DFT results

At the hybrid DFT (HSE06) level, the (010) surface of Nb2As3P in Cm (8.3 Å film) shows a calculated VBM–CBM gap of 0.00 eV. At the GLLB-SC level, tetragonal SnSiO4 in #113 shows a calculated VBM–CBM gap of 4.40 eV. At the PBE0@PBE level, a 2D slab of 2H-SnS2 (thickness of 3 layers) shows a calculated VBM–CBM gap of 2.96 eV. As measured, SnS2 (P-3m1) has a band gap of 2.27 eV (monolayer). At the DFT (PBEsol) level, the (0001) surface of corundum V2O3 in R-3c (9.5 Å film) shows a calculated VBM–CBM gap of 0.00 eV. When bulk V2O3 (monoclinic, antiferromagnetic insulator, C2/c) is measured, the band gap is 0.75 eV (single crystal, optical conductivity). At the hybrid DFT (HSE06) level, the orthorhombic PtHfSi (010) surface in #62 (film thickness 7.7 Å) shows a calculated VBM–CBM gap of 0.00 eV. According to HSE06@PBE, BiSbS3 in Cm has a calculated VBM–CBM gap of 1.52 eV. According to hybrid DFT (HSE06), Bi2ScFeO6 in R3 has a calculated VBM–CBM gap of 3.35 eV. At the hybrid DFT (HSE06) level, monoclinic TiHfZrPb3O9 in #6 (remark: doubtful: the k-points may have missed a band edge, or a crossing of bands) shows a calculated VBM–CBM gap of 3.84 eV. At the optB88-vdW level, the rhombohedral Ga5PAs4 (11-20) surface in #160 (film thickness 4.0 Å) shows a calculated VBM–CBM gap of 1.57 eV. As measured, GaP0.2As0.8 (alloy, F-43m) has a band gap of 1.67 eV (polycrystal, 1e+17 carriers per cm³, 300 K, direct, electroreflectance). At the vdW-DF-cx level, the rhombohedral MgS2 (11-20) surface in #166 (film thickness 7.9 Å) shows a calculated VBM–CBM gap of 1.17 eV. At the HSE06@PBE level, the (010) surface of Cs2O6BrCl in Cm (9.6 Å film) shows a calculated VBM–CBM gap of 5.79 eV. At the HSE06@PBE level, monoclinic GeSi2N4 in #11 shows a calculated VBM–CBM gap of 5.22 eV. According to HSEsol, the tetragonal AlIn2As3 (100) surface in #119 (film thickness 8.4 Å) has a calculated VBM–CBM gap of 1.66 eV. According to DFT-LDA, monoclinic Ga4InAlSe3S3 in #8 has a calculated VBM–CBM gap of 1.00 eV. According to optB88-vdW, a (100)-oriented film of HfO2 (film thickness ~7 Å) has a calculated VBM–CBM gap of 3.74 eV. At the optB88-vdW level, CdSnAsP in Cc shows a calculated VBM–CBM gap of 0.00 eV.